First-principles data

CoNiGeSi (space group Pm) (+2% equibiaxial strain in (001)) was studied in LDA, where its d_max from Ni to its first coordination shell equals 2.842 angstrom and its out-of-plane strain ε⊥ for the (001) orientation equals -1.991 %.
cubic perovskite CaSnO3 was studied in PBEsol, where its average volume per atom equals 13.0 Å^3/atom. Experiment gives it a volume of 10.97 Å³/atom (diffraction).
Within PBE+D3(BJ), Nb2O5 (space group Pmmn) is found to have an average volume per atom of 14.1 Å^3/atom. In the lab, Nb2O5 (C2/c) shows a volume of 11.91 Å³/atom (diffraction).
zinc-blende BP was studied in CHGNet 0.3.0 (machine-learned potential), where its average volume per atom equals 11.7 Å^3/atom. Experimentally, BP (F-43m) has a volume of 11.77 Å³/atom (diffraction).
AlTaO4 (space group C2/c) (+1.5% biaxial strain in the (001) plane) was studied in rev-vdW-DF2, where its calculated energy band gap equals 3.38 eV.
Within HSE06, BaPbZr2O6 (space group P4/mmm) is found to have a calculated energy band gap of 4.64 eV.
CaBAs (space group C2/m) (-1.2% equibiaxial strain in (001)) was studied in PBEsol, where its average volume per atom equals 20.3 Å^3/atom.
W2MoO9 (space group Cmmm) was studied in HSE06@PBE, where its calculated energy band gap equals 1.84 eV.